When PbO2 (P42/mnm) is measured, a = 4.946, c = 3.379 Å (rutile). β-PbO2 [P42/mnm] was studied in r²SCAN+D4, where its cell parameter a equals 4.969 Å and its c-axis lattice parameter equals 3.403 Å.

Experiment gives RuSb2 (Pnnm) a = 5.951, b = 6.674, c = 3.179 Å (X-ray diffraction, on the paper's own axes). marcasite-type ruthenium diantimonide was studied in RPBE, where its cell parameter a equals 6.057 Å, its unit cell dimension b equals 6.789 Å and its c-axis lattice parameter equals 3.249 Å.

Measurements on LuVO4 (I41/amd) find a = 7.023, c = 6.231 Å (298 K, diffraction). zircon lutetium orthovanadate was studied in revPBE+D3, where its cell parameter a equals 7.045 Å and its c-axis lattice parameter equals 6.249 Å.

Measurements on ScCl3 (R-3) find a = 6.39, c = 17.82 Å (DO5). ScCl3 [R-3] was studied in optB88-vdW, where its cell parameter a equals 6.356 Å and its c-axis lattice parameter equals 17.554 Å.

In the lab, TaN (Fm-3m) shows a = 4.33 Å (powder). cubic tantalum nitride was studied in OFR2, where its cell parameter a equals 4.388 Å.

Measurements on HoPO4 (I41/amd) find a = 6.901, c = 6.031 Å (zircon). Within LAK, xenotime holmium phosphate is found to have a cell parameter a of 6.890 Å and a c-axis lattice parameter of 6.036 Å.

When LaOCl (P4/nmm) is measured, a = 4.107, c = 6.865 Å (powder X-ray diffraction). Within DFT-r2SCAN, tetragonal lanthanum oxychloride [P4/nmm, tetragonal] is found to have a cell parameter a of 4.116 Å and a c-axis lattice parameter of 6.945 Å.

Within r²SCANh, In₄(P₂S₆)₃ [P2₁/c, monoclinic] is found to have a cell parameter a of 7.095 Å, a unit cell dimension b of 10.585 Å, a c-axis lattice parameter of 18.349 Å and a lattice angle β of 106.76 degrees.